Calculated properties

Mo$_4$Te$_5$Se$_3$ in R3m
functional: r²SCAN+rVV10
average volume per atom: 24 Å³ per atom

IrZn2 in I4/mmm
functional: DFT-r2SCAN
average volume per atom: 14 Å³ per atom

Sr$_2$HgS$_3$ in I4/mmm
functional: r²SCAN+rVV10
average volume per atom: 25 Å³ per atom

Sr$_{11}$Sb$_{10}$ in Immm
functional: r²SCAN+rVV10
average volume per atom: 34 Å³ per atom
experiment: Sr11Sb10 (I4/mmm): volume 33.36 Å³/atom (130 K, diffraction)

Rh$_3$Te$_4$ in P6$_3$/mmc
functional: vdW-DF-cx
average volume per atom: 22 Å³ per atom

Mg$_3$ZnPo$_4$ in P$\bar{4}$3m
functional: r²SCAN+rVV10
average volume per atom: 35 Å³ per atom

ZnBeS$_2$ in P$\bar{4}$m2
functional: DFT-HSE06
average volume per atom: 17 Å³ per atom

AgScSeS in R3m
functional: r²SCAN+rVV10
average volume per atom: 20 Å³ per atom

ScAl$_3$C$_3$ in P6$_3$/mmc
functional: r²SCAN+rVV10
average volume per atom: 12 Å³ per atom
experiment: volume 11.68 Å³/atom (diffraction)

BiMnHfO$_5$ in Pbam
functional: r²SCAN+U
average volume per atom: 13 Å³ per atom

Ba$_3$LaTl$_2$Pb$_6$ in P$\bar{3}$m1
functional: vdW-DF-cx
average volume per atom: 34 Å³ per atom

pseudobrookite magnesium dititanate, spin-unpolarized
functional: r²SCAN+U
average volume per atom: 11 Å³ per atom
experiment: MgTi2O5 (Cmcm): volume 11.37 Å³/atom (diffraction)

Mg4HfN4 in R-3m
functional: DFT-r2SCAN
average volume per atom: 11 Å³ per atom

YAgSe2 in P3m1
functional: DFT-r2SCAN
average volume per atom: 26 Å³ per atom

SrP in P$\bar{6}$2m
functional: DFT-r2SCAN
average volume per atom: 28 Å³ per atom
experiment: volume 28.14 Å³/atom (diffraction)

BiZn(OH)Te$_2$·5H$_2$O in Cm
functional: optB86b-vdW
average volume per atom: 14 Å³ per atom

Ba$_3$Bi$_4$O$_{12}$ in Pmm2
functional: DFT-r2SCAN
average volume per atom: 16 Å³ per atom

Li$_4$Al$_2$Ti$_5$Nb$_4$O$_{25}$ in P1
functional: DFT-r2SCAN
average volume per atom: 12 Å³ per atom

BeSi$_2$B$_2$ in Pnma
functional: DFT-r2SCAN
average volume per atom: 11 Å³ per atom

Sc$_2$O$_2$Te in P$\bar{3}$m1
functional: DFT-r2SCAN
average volume per atom: 16 Å³ per atom

SrB$_2$O$_3$F$_2$ in P31m
functional: rev-vdW-DF2
average volume per atom: 10 Å³ per atom

Ba2LuTaS6 in P21/c
functional: DFT-HSE06
average volume per atom: 25 Å³ per atom

Sr$_2$EuMgSi$_2$O$_8$ in P$\bar{3}$
functional: DFT-r2SCAN
average volume per atom: 13 Å³ per atom

CaPr$_2$Ni$_2$ in P$\bar{6}$m2
functional: DFT-r2SCAN
average volume per atom: 29 Å³ per atom

tantalum(III) chloride (TaCl$_3$) in P$\bar{6}$2m
functional: r²SCAN+rVV10
average volume per atom: 24 Å³ per atom
experiment: TaCl3 (Fd-3m): volume 41.17 Å³/atom (diffraction)

Sc$_2$Ga$_2$Hf$_5$O$_{16}$ in C2/m
functional: r²SCAN0
average volume per atom: 12 Å³ per atom

bismuth silicon oxide (Bi$_{12}$SiO$_{20}$) in I23
functional: DFT-HSE06
average volume per atom: 16 Å³ per atom
experiment: volume 15.63 Å³/atom (diffraction)

silicon(IV) oxide (SiO$_2$) in Cc
functional: DFT-PBEsol
average volume per atom: 15 Å³ per atom
experiment: volume 14.74 Å³/atom (diffraction)

CaScZnGaAs2O2 in R3m
functional: DFT-r2SCAN
average volume per atom: 18 Å³ per atom

CoGa4N5 in P3m1
functional: DFT-PBEsol
average volume per atom: 11 Å³ per atom

TiTaW$_2$ in Fm$\bar{3}$m
functional: DFT-r2SCAN
average volume per atom: 16 Å³ per atom

MgAgAs in F$\bar{4}$3m, spin-unpolarized
functional: DFT-r2SCAN
average volume per atom: 21 Å³ per atom
experiment: MgAgAs (F-43m): volume 20.25 Å³/atom (diffraction)